DFT results

Formula	Symmetry	Case	Theory	Result	observed
AlCo2	Fd-3m	-	HSE06	theoretical bandgap 0.00 eV	-
TiRu	P4/nmm	-	RPA@r2SCAN	formation enthalpy -0.26 eV/atom	TiRu (Pm-3m): formation enthalpy -154 kJ/mol (by calorimetry)
Co8NiPd	Pmmm	1:1 superlattice	MACE-MPA-0 (machine-learned potential)	cell volume per atom 11.5 Å3/atom	-
MnOF2	P4/mmm	-	PBEsol+DMFT	maximum PM-phase persistent d-shell moment 2.780 μ_B; maximum equal-time d-shell moment 2.946 μ_B	-
BaCu2O2	I41/amd	-	HSE06	theoretical bandgap 2.69 eV	-
tin ditelluride (SnTe2)	P-3m1	-	HSE06+D3(BJ)	theoretical bandgap 0.00 eV	-
aluminium arsenide (AlAs)	P42/mnm	-	EV93	optical absorption threshold at 10 per micron 3.000 eV; reflectance (589 nm) 28.19 %; 589 nm refractive index 3.264; extinction coefficient at 589 nm 0.006; 193 nm refractive index 1.336; extinction coefficient at 193 nm 2.779	AlAs (zincblende, F-43m): refractive index 3.2 (298 K)
HfMn4Zn	F-43m	-	PBEsol	VRH Poisson's ratio 0.335; polycrystalline P-wave velocity 5.696 km/s; polycrystalline transverse sound velocity 2.835 km/s; elastic Debye temperature θD 407.7 K	-